First-principles data

K3CuO2 (Ibam) by r2SCAN+D3(BJ) => V/N 19.2 A^3/atom
Mo2Co2PtNi (P4/mmm) by DFT (PBEsol) => ΔHf 0.08 eV per atom
Cs4SiGeS6 (Cm), at 4 GPa by DFT (r2SCAN) (remark: without LO-TO splitting) => highest-frequency Γ mode without LO–TO splitting 605 cm⁻¹
ScSi2 (P6/mmm) by PBEsol+SOC => calculated bandgap 0.00 eV
MgNaAsO4 (I-4) by DFT (PBEsol) => static dielectric constant ε0 5.1
anti-K2NiF4-type Bi2Ba4O by DFT (LDA) => calculated bandgap 0.52 eV
monoclinic Y2O3 (C2/m), +1.5% uniaxial strain along [100] by DFT (PBEsol) (remark: without LO-TO splitting) => highest-frequency Γ mode without LO–TO splitting 599 cm⁻¹ [measured: unstrained Y2O3 (Ia-3): highest zone-centre phonon = 592 cm⁻¹ (powder, Raman)]
SnTl2ZnSb4 (I-42m) by MACE-MPA-0 (machine-learned potential) => bulk modulus 41 GPa